Crystal  Space group  Case  Functional  Remark  Result  observed
Ba2SiGeO6  P21, #4  -  hybrid DFT (HSE06)  -  calculated minimum direct band gap 5.907 eV  -
Ta3VPt4Al4  P-43m, #215  -  BEEF-vdW  -  bulk modulus B 164 GPa  -
LaAgO3  Ama2, #40  -  HLE16  -  hole effective mass m_h* harmonically averaged over directions 3.321 m_e  -
Ni3Si2  R-3m, #166  -  optPBE-vdW  -  DOS within ~0.2 eV of E_F 0.564 states/eV per atom  -
BaCaCd2Ag2  P-3m1, #164  -  DFT-PBEsol  without LO-TO splitting  maximum zone-center phonon frequency (no LO-TO splitting) 170 1/cm  -
Hg2SiGePAs3  P1  -  DFT (r2SCAN)  -  theoretical density 6.569 g/cc; average nearest-neighbor distance 2.388 Å; lattice constant a 5.862 Å; unit cell dimension b 5.891 Å; lattice parameter c 6.903 Å; mean Hg-site bond distance (CN = 4) 2.624 Å  -
Ir2CuGa  Fm-3m  -  DFT-PBEsol  without LO-TO splitting  maximum zone-center phonon frequency (no LO-TO splitting) 230 1/cm  -
NaSrSCl  R3m, #160  -  DFT-PBEsol  -  C33 34.99 GPa; C44 11.65 GPa; isotropic Poisson ratio (VRH) 0.273; isotropic aggregate V_P 4.050 km s⁻¹; polycrystalline transverse sound velocity 2.264 km s⁻¹; θ_D from the mean sound velocity 254.7 K  -
TiHf2NbC4  Pmm2, #25  -  MACE-MPA-0 (machine-learned potential)  -  formation enthalpy -0.86 eV per atom  -
RbNaTa2O6  Fm-3m, #225  -  DFT-PBEsol  -  formation enthalpy -2.69 eV per atom  -
FePtNi10  C2/m, #12  -  MGGAC  -  calculated E_g 0.00 eV  -
V2TiSiC4  P3m1, #156  under uniaxial strain of +1.5% in the [0001] direction  DFT (r2SCAN)  without LO-TO splitting  maximum zone-center phonon frequency (no LO-TO splitting) 730 1/cm  -
MgCd3SeTe3  Pmm2, #25  -  DFT (r2SCAN)  -  calculated E_g 1.37 eV  -
ScZr2Al  I-4m2, #119  -  DFT-PBEsol  -  C13 58.58 GPa; C33 146.7 GPa; C44 57.66 GPa; Drude ħω_p (rms average over x, y and z) 2.649 eV; ω_p (basal plane) 2.635 eV; intraband plasma energy for polarisation parallel to the c axis 2.677 eV  -
ScZn3InO6  R3m, #160  at 4 GPa  DFT-PBEsol  -  V/N 12.0 Å3/atom  -
LaMo2Ga2C  P4/mmm, #123  -  hybrid DFT (HSE06)  -  formation enthalpy -0.40 eV per atom  -
Al4BAs3Sb2  Cm, #8  -  DFT-PBEsol  without LO-TO splitting  maximum zone-center phonon frequency (no LO-TO splitting) 574 1/cm  -
Ti6C  Cmmm, #65  in the unit cell of Ti6O  hybrid DFT (HSE06)  -  DOS within ~0.2 eV of E_F 0.535 states/eV per atom  -
InGa3NAs3  Pm, #6  +3% equibiaxial strain in (010)  SevenNet-0 (machine-learned potential)  without LO-TO splitting  maximum zone-center phonon frequency (no LO-TO splitting) 384 1/cm  -
AgC2N3  Cmcm, #63  -  GW (G₀W₀@r²SCAN)  -  calculated E_g 4.52 eV  -
xenotime YPO4  I41/amd  -  DFT (r2SCAN)  -  lattice constant a 6.891 Å; lattice parameter c 6.029 Å; theoretical density 4.265 g/cc; average nearest-neighbor distance 1.667 Å; average nearest-neighbor distance around P (CN = 4) 1.538 Å  a = 6.89, c = 6.04 Å (xenotime, natural mineral), density 4.307 g/cm³ (xenotime (zircon type), 299 K, X-ray diffraction)
Cs2SrMg2S4  C2/m, #12  (001) in-plane biaxial strain of +1.6%, no out-of-plane cell relaxation  optB86b-vdW  -  calculated E_g 2.55 eV  -
Ag3SbO4  P-43n, #218  under uniaxial strain of -2% in the [110] direction  PET-OMat-S (machine-learned potential)  -  V/N 16.0 Å3/atom  -
post-perovskite MgGeO3  Cmcm, #63  uniaxially strained by +2.25% along [010], zero transverse strain  rigid-ion Morse (force field)  -  strain energy 4.764 meV per atom; uniaxial stress σ (positive in tension) 7.082 GPa  -
La2Zn2Al4SiGe  Amm2, #38  -  hybrid DFT (HSE06)  -  formation enthalpy -0.49 eV per atom  -
ZrSn2Te6  R-3, #148  -  SCAN+rVV10  -  V/N 31.6 Å3/atom  -
TiSn  I4/mmm, #139  -  hybrid DFT (HSE06)  -  calculated E_g 0.00 eV  -
B3N2P  I-4m2  +1.5% biaxial strain in the (110) plane  DFT-PBEsol  -  V/N 7.8 Å3/atom  -
YRhCoP2  I-4m2, #119  -  SevenNet-0 (machine-learned potential)  not the ground state  V/N 14.8 Å3/atom  -
Pb2SeTe  Pmm2  +2.4% uniaxial strain along [010]  DFT-PBEsol  doubtful: the gap is so narrow that the bands may be crossed or inverted  calculated E_g 0.13 eV  unstrained PbSe0.5Te0.5 (alloy, Fm-3m): band gap 0.3 eV (300 K, optical gap)
tetragonal rutile SnO2  -  (100) in-plane biaxial strain of +3%, no out-of-plane cell relaxation  hybrid DFT (HSE06)  -  lowest Γ-point phonon frequency excluding acoustic modes (imaginary reported as negative) 147.5 1/cm  -
Cd5S3Se2  Immm, #71  -  DFT (LDA)  -  DOS within ~0.2 eV of E_F 0.226 states/eV per atom  -